Calculated properties

| formula | space group | method | result | experiment |
|---|---|---|---|---|
| NaCl-type rubidium hydride | - | DFT (PBE) | G_Hill 8.58 GPa; Hill-averaged Young's modulus 20.61 GPa; elastic constant C11 24.36 GPa; elastic constant C12 5.04 GPa; elastic constant C44 7.93 GPa | - |
| cubic HfPtSi | F-43m, #216 | DFT (PBEsol) | average volume per atom 18.4 A^3/atom | HfPtSi (Pnma): volume = 15.91 Å³/atom (diffraction) |